Simulation summary

LiAcSbH [P3m1], neutral missing Ac atom, 32-atom cell; BEEF-vdW (remark: doubtful: the moment doesn't fit the electron count, so bands are partly filled on this k-mesh); M_tot per cell 0.524 Bohr magnetons; maximum spin magnetic moment on a single atom 0.065 Bohr magnetons
NaCaIrH6 [F-43m], neutral Ir vacancy, 72-atom cell; HSE06 hybrid DFT (remark: doubtful); calculated largest eigenvalue gap in the neighborhood of the Fermi level 3.635 eV; M_tot per cell 0.500 Bohr magnetons; maximum spin magnetic moment on a single atom 0.014 Bohr magnetons
silver antimony telluride [I4₁/amd], Pb-on-Sb substitution, 1 in 8; r2SCAN+rVV10 (remark: doubtful); ΔE_sub -0.72 eV
In₃Al₃N₄As₂ [Cm], neutral missing N atom (next to 3 Al), 36-atom cell; BEEF-vdW; average DOS within approximately ±0.4 eV of the Fermi level 0.197 states/eV per atom
Hf₆Ir₅Rh [P-1], neutral missing Ir atom (next to 8 Hf, 4 Ir and 2 Rh), 24-atom cell, from the pure elements; DFT (PBEsol); E_f 2.30 eV
BaIrIn₂ [Cmcm]; MACE-MPA-0 (machine-learned potential); volume 26.8 A^3/atom [measured: volume 25.71 Å³/atom (diffraction)]
In₂Ga₅Sb₇ [I-4m2], Cd-on-Ga substitution (site 1 of 3), 1 in 10; r2SCAN meta-GGA; unit-cell edge length a 4.418 angstrom; c 44.35 angstrom; mean dopant-site bond length (CN = 4) 2.785 angstrom; ΔV_atom/V_atom 1.064 %
BaCaZn [P4/mmm], (110) surface, 5.5 Å film; HSE06 hybrid DFT (remark: doubtful: it includes the strain energy of another functional's geometry); surface energy γ 0.40 J m-2
Hf₂Zr₂C₃ [P-1], N-on-C substitution (next to 3 Hf and 3 Zr), 1 in 12; HSE06 hybrid DFT (remark: doubtful: it includes the strain energy of another functional's geometry); ΔE_sub -1.77 eV
La₂AgCu [Pmn2₁], Au-on-Ag substitution, 1 in 8; HSE06 hybrid DFT; average DOS within approximately ±0.4 eV of the Fermi level 0.696 states/eV per atom
Co₃Cu, film with its surfaces parallel to the (11-20) planes, about 7 Å thick ({110} on the underlying cubic axes); AM05; calculated band gap 0.00 eV
Zr₅Ag [P4/mmm]; DFT (PBEsol); volume 21.3 A^3/atom